Simulation summary

r2SCAN predicts that Ni3AuSi6(10-11) in R-3m (Si termination above Si, Ni and Au) has a work function of 4.92 eV. r2SCAN predicts that a carbon–oxygen defect pair (C_N–O_N) in α-GaN has a transition level above valence band (+1/0) of 0.01 eV. r2SCAN predicts that Sc and Y on each other's sites in YSc2Ru in P4/mmm (charge: 0) has an energy to exchange two nearby atoms of 0.34 eV. r²SCAN+rVV10 with HSE06 band edges predicts that an iron-on-tellurium substitution in Bi6TeO12 in R-3 (remark: further charges may be stable) has a unpaired electrons (charge +3) of 1, a unpaired electrons (charge +2) of 4, a unpaired electrons (charge +1) of 3, a unpaired electrons (charge -1) of 3, a unpaired electrons (charge -2) of 4 and a unpaired electrons (charge -3) of 5. r2SCAN gives a carbon–hydrogen defect pair (C_S–H_i) in 2H-MoS2 a binding energy (positive if they attract) (C_S(-1) + H_i(0) → C_S–H_i(-1)) of 3.48 eV. r²SCAN+rVV10 with HSE06 band edges predicts that a fluorine-on-selenium substitution in SiSe2 in P21/c (lattice site 4e (0.01, 0.05, 0.75), growth environment where the defect forms most readily) has a formation energy with Fermi level in mid gap of 1.66 eV. r2SCAN gives Bi12SnO20 in I23 a theoretical band gap of 2.85 eV. As measured, Bi12SnO20 (I23) has a band gap of 2.86 eV (powder, 295 K, diffuse reflectance). HSE06 gives a carbon–indium defect pair (C_O–In_Ga) in monoclinic Ga2O3 (remark: the host may rearrange around C_O–In_Ga(+2)) a transition level above valence band (+3/+2) of 2.19 eV, a transition level below conduction band (+3/+2) of 1.99 eV, a transition level above valence band (+2/0) of 2.32 eV and a transition level below conduction band (+2/0) of 1.87 eV.